Simulation summary

Ti3Co2Ni [C2/c, #15] / vdW-DF2 (remark: doubtful: it includes the strain energy of another functional's geometry) / excess enthalpy over a mechanical mixture of Immm TiCo and Immm TiNi -0.407 meV/atom
Y4In2O [I4/mmm, #139], neutral O-site vacancy (V_O), 35 atoms per supercell / r2SCAN / average nearest-neighbor outward relaxation at the defect site -0.004 Å / maximum host-atom displacement 0.128 Å
CoNiAl6 [P-6m2, #187], Pt dopant on a Ni site (Pt_Ni), substituted fraction x = 1/4 / vdW-DF / density of states within about 0.4 eV of the Fermi energy 0.348 states/eV per atom
VCo2Ga3 [P4/mmm, #123] / PBEsol / elastic stiffness constant C33 220.7 GPa / elastic stiffness constant C44 128.4 GPa / Poisson's ratio (Hill) 0.309 / longitudinal wave speed c_L in a polycrystal 5.837 km s⁻¹ / transverse sound velocity v_t of the polycrystalline aggregate 3.067 km s⁻¹ / θ_D from elastic constants 443.9 K
Pt4GeSi [P4/mmm, #123], neutral Pt-on-Ge antisite defect (Pt_Ge), 24 atoms per supercell / r2SCAN / average nearest-neighbor outward relaxation at the defect site 0.072 Å / maximum host-atom displacement 0.252 Å
FeB [Cmcm] / LDA+SOC / density of states within about 0.4 eV of the Fermi energy 0.858 states/eV per atom / largest on-site spin moment 1.045 μ_B / largest orbital moment magnitude on any atom 0.018 μ_B; vs measured: FeB (Pnma): ordered moment = 1.1 μB (for Fe, 4 K, magnetisation)
delafossite PdCoO$_2$, Na on the Co site, 1 out of 7 / PBEsol / substitution energy E_sub 0.8 eV
Cd4ZnS4Se(11-20) surface [R3m, #160], film thickness 6.1 Å / r2SCAN / ionization energy 6.1 eV
CaZnO2 [Pnma, #62] / SG4 / computed widest gap in the density of states around E_F 1.926 eV / computed energy separation between the highest filled and lowest empty states 1.926 eV
LiCu2Si [Fm-3m] / PBEsol+D3(BJ) / computed band gap 0.0 eV
InGaAs2(010) surface [Pmc21, #26], film thickness 14.4 Å / MACE-MPA-0 (machine-learned potential) / specific surface energy 0.5 J/m^2
rock-salt InAs [Fm-3m] / r2SCAN (remark: doubtful) / density of states within about 0.4 eV of the Fermi energy 0.531 states/eV per atom
Y4AlCl5 [P-1], neutral Al interstitial, 30-atom cell, from the pure elements / HSE06 (remark: doubtful: it includes the strain energy of another functional's geometry) / formation enthalpy 1.2 eV
Sb2Te5 [C2/m, #12] / r2SCAN+D3(BJ) / formation enthalpy 0.0 eV per atom
Fr2TaSCl5 [I4mm], neutral Fr vacancy, 36-atom cell, from the pure elements / PBEsol / formation enthalpy 4.8 eV
V6Cr7 [R-3m], Zr substituting for V (15-fold site), 1 in 24 / r2SCAN+rVV10 / substitution energy E_sub 0.5 eV